DFT results

crystal & space group & case & functional & remark & result & expt. \\
\hline
TiCrCN & R3m & - & PET-OMat-S (machine-learned potential) & not the ground state & lowest optical phonon at the zone centre (negative if imaginary) 138.2 cm⁻¹ & - \\
hexagonal boron nitride & - & uniaxial [1$\bar{1}$00] strain of +1.5% & LDA & doubtful & hole mass (harmonic mean over directions) 1.008 m_e & - \\
YTlOSe & Pmm2 & ε$_{biax}$ = +0.8% in the (010) plane & GGA-PBE & - & volume 29.8 Å³ per atom & - \\
AuAlZr$_2$O$_6$ & Pmm2 & pressure: 5 GPa & HSE06@PBE & - & computed band gap 2.09 eV & - \\
Au$_2$Cu$_2$InAg & I4mm & - & MACE-MPA-0 (machine-learned potential) & - & volume 18.0 Å³ per atom & - \\
Zr$_2$VCo$_3$Si$_3$ & Amm2 & in the unit cell of Zr$_2$VRu$_3$Si$_3$ & GGA-PBE & - & computed band gap 0.00 eV & - \\
tetragonal strontium nickel tungstate & - & - & rSCAN & - & largest spin moment on one atom 1.645 μB & ordered moment 1.9 μB (for Ni, give or take 0.2, at 1.5 K, by neutron diffraction, on a powder) \\
SiGe & P3m1 & -1% uniaxial strain along [0001] & Tersoff (force field) & - & volume 21.1 Å³ per atom & - \\
Sr$_{11}$Co$_2$Si$_{10}$ & C2/m & - & GGA-PBE & - & lattice constant a 19.41 Å; lattice constant b 4.628 Å; lattice constant c 14.50 Å; β of the conventional cell 110.6 ° & - \\
CdSnSb$_2$ & R3m & ε$_{biax}$ = -4.5% in the (0001) plane & GGA-PBEsol & - & lattice constant a 4.414 Å; lattice constant c 23.22 Å; density 6.033 g/cm³; mean distance to the nearest neighbour 2.746 Å; shortest distance from Sb to its first shell of neighbours 2.688 Å; longest distance from Sb to its first shell of neighbours 2.851 Å & - \\
rock-salt zirconium monosulfide & Fm$\bar{3}$m & - & HSE & - & computed band gap 0.00 eV & band gap 0 eV (NaCl type, a metal, no gap) \\
CaMnC$_2$O$_6$ & R$\bar{3}$ & in the unit cell of CaMgC$_2$O$_6$ & r²SCAN & - & net moment 0.50 μB per atom & - \\